Simulation summary

At the PBE+U level, Ni2Mn5VO12 [C2/m] shows a lattice parameter a of 10.11 Å, a unit-cell edge length b of 7.967 Å, a c of 7.043 Å and a lattice angle β of the conventional cell of 133.5 °.

Experiment gives BN (hexagonal (layered), P63/mmc) a smallest direct gap of 6.42 eV (film, 300 K, photocurrent excitation spectroscopy). At the PBE0@PBE level, h-BN (ε_[0001] = -1.6%, uniaxial) shows a calculated Eg (direct) of 5.441 eV.